When orthorhombic Br3P [#62] is calculated with HSE06, the calculated electronic band gap is 4.06 eV. When cubic Ba2NiO6Sb [#225] is calculated with r²SCAN+U, the formation energy is -2.16 eV atom⁻¹. We ran PBE on Hf2TiO6 [C2/c] and found that its average volume per atom is 11.1 Å³/atom. We ran r²SCAN+rVV10 on orthorhombic F4RbSc [#36] and found that its total magnetic moment per atom is 0.00 Bohr magnetons per atom. We ran r2SCAN on rhombohedral BKO2 [#167] and found that its total magnetic moment per atom is 0.00 Bohr magnetons per atom. When triclinic Mg(HSO4)2·2H2O [#2] is calculated with DD-r²SCANH, the calculated electronic band gap is 10.85 eV. When Pb(OH)Cl [P63mc] is calculated with r²SCAN+rVV10, the density is 5.85 g/cm^3, the energy above the lowest-energy combination of other phases is 48 meV atom⁻¹ and the cohesive energy is 3.68 eV atom⁻¹. In the lab, Pb(OH)Cl (phase not stated) shows a density of 6.05 g/cm³. We ran r2SCAN on hexagonal Ba3BiCrO3 [#176] and found that its total magnetic moment per atom is 0.00 Bohr magnetons per atom. When monoclinic Cl3SV2 [#15] is calculated with r²SCAN+U+rVV10, the formation energy is -1.33 eV atom⁻¹. When hexagonal As2Ni3Sc3Si [#189] is calculated with r2SCAN, the total magnetic moment per atom is 0.00 Bohr magnetons per atom. When orthorhombic Cl3Zr [#59] is calculated with PBE0, the average volume per atom is 33.7 Å³/atom. In experiments on Cl3Zr (C2/m), the volume is 40.84 Å³/atom (diffraction). When MgNiMnF6 [C2/m] is calculated with PBE, the formation energy is -2.51 eV atom⁻¹. We ran r²SCAN+D4 on monoclinic C5H7S2Cl [#11] and found that its lowest zone-center optical phonon frequency is 52 cm⁻¹ and its highest Γ-point phonon frequency including LO–TO splitting is 3178 cm⁻¹. We ran PBE on pyrite-type P2Si (nonmagnetic calculation) and found that its formation energy is -0.14 eV atom⁻¹. We ran r2SCAN on tetragonal AuP [#139] and found that its calculated electronic band gap is 0.23 eV. We ran r2SCAN on NpGa2 [C2/m] and found that its density is 9.55 g/cm^3, its energy above the lowest-energy combination of other phases is 12 meV atom⁻¹, its cohesive energy is 3.89 eV atom⁻¹ and its DOS(E_F) is 0.57 per eV per atom.